Computed values

We ran r2SCAN, for the best-conducting or the mean polarisation on orthorhombic Ca3Rh2Bi3 (Cmcm) (remark: above a zero of ε1 at 1.55 eV that is too damped to count) and found that its energy of the lowest plasmon for the best-conducting or the mean polarisation is 12.46 eV.

We ran HSE06 on BaGa2I6 (R3) and found that its calculated least direct gap is 3.55 eV.

We ran linear response in r2SCAN on Sc2WC2 (C2/c) and found that its electron-phonon coupling λ in r2SCAN is 0.34.

We ran r²SCAN on cubic Ga4As3P (P-43m) and found that its volume is 22 Å³/atom.

Experimentally, ZrGeO4 (I41/a) has a highest zone-centre phonon of 802 cm⁻¹ (powder, Raman spectroscopy). When tetragonal zirconium germanate (ZrGeO4) (I41/amd) is calculated with HSE06, the highest vibration at Γ, without the longitudinal shift, in HSE06 is 920 cm⁻¹, the scattering efficiency of the strongest Raman line above 50 cm⁻¹ in HSE06 is 125.1 10⁻⁹ per cm and steradian, the scattering efficiency of all the Raman lines above 50 cm⁻¹, longitudinal ones aside, in HSE06 is 492.0 10⁻⁹ per cm and steradian and the share of the strongest Raman line in the spectrum's area, in HSE06 is 25 %.

We ran r²SCAN on triclinic barium pyrovanadate (Ba2V2O7) (P-1) and found that its formation energy is -3.0 eV/atom.

We ran r²SCAN on the (101) surface of K2SnS3 (P-1) and found that its surface energy is 0.2 J/m2.

We ran r2SCAN+rVV10 on wurtzite GeC (P63mc) and found that its formation energy is 0.3 eV/atom.

We ran r2SCAN+rVV10 on the tetragonal In4As3S(114) surface (I-42m) and found that its surface energy is 0.5 J/m2.

When monoclinic Ga2AlTe3 (C2/m) is calculated with r²SCAN, the shear modulus is 10 GPa and the Young's modulus is 24 GPa.

We ran HSE06 on orthorhombic Rb3TaO4 (Pnma) and found that its calculated band gap is 5.0 eV.

When tetragonal Sc7In3N2 (I4/mmm) (temperature: 300) is calculated with Boltzmann equation in the hybrid HSE06, the mean width of the phonons, as a share of their frequency, in HSE06 at 300 K is 0.7 %.

We ran Boltzmann equation in r2SCAN+rVV10 on rhombohedral NaMn3I8 (R-3m) and found that its share of the lattice thermal conductivity that is tunnelling between modes in r2SCAN with dispersion forces at 300 K is 14.37 % and its mean width of the phonons, as a share of their frequency, in r2SCAN with dispersion forces at 300 K is 5.7 %.

We ran the bands' velocities (r2SCAN, with PBEsol's spin-orbit correction) on TaMo2C2 (R-3m) and found that its plasma energy in r2SCAN, with any correction for spin-orbit coupling is 5.61 eV.

In the lab, CsAu3Se2 (P-3m1) shows a volume of 29.64 Å³/atom (diffraction). When trigonal CsAu3Se2 (P-3m1) is calculated with rev-vdW-DF2, the volume is 30 Å³/atom.

Experiment gives AlAs (F-43m) a thermal conductivity of 84 W/(m K) (sphalerite, 300 K) and a thermal conductivity of 0.91 W/(cm K) (zincblende, 300 K). We ran r²SCAN on B3 aluminum arsenide and found that its lattice thermal conductivity along a at 300 K by the Boltzmann equation in r2SCAN is 102.26 W/(m K), its lattice thermal conductivity along b at 300 K by the Boltzmann equation in r2SCAN is 102.26 W/(m K), its lattice thermal conductivity along c at 300 K by the Boltzmann equation in r2SCAN is 102.26 W/(m K), its free path beyond which half of the heat is carried at 300 K by the Boltzmann equation in r2SCAN is 412.5 nm, its mean lattice thermal conductivity with one isotope of each element at 300 K by the Boltzmann equation in r2SCAN is 102.26 W/(m K) and its share of the heat-carrying phonons' scattering that is by four-phonon collisions at 300 K by the Boltzmann equation in r2SCAN is 17.6 %.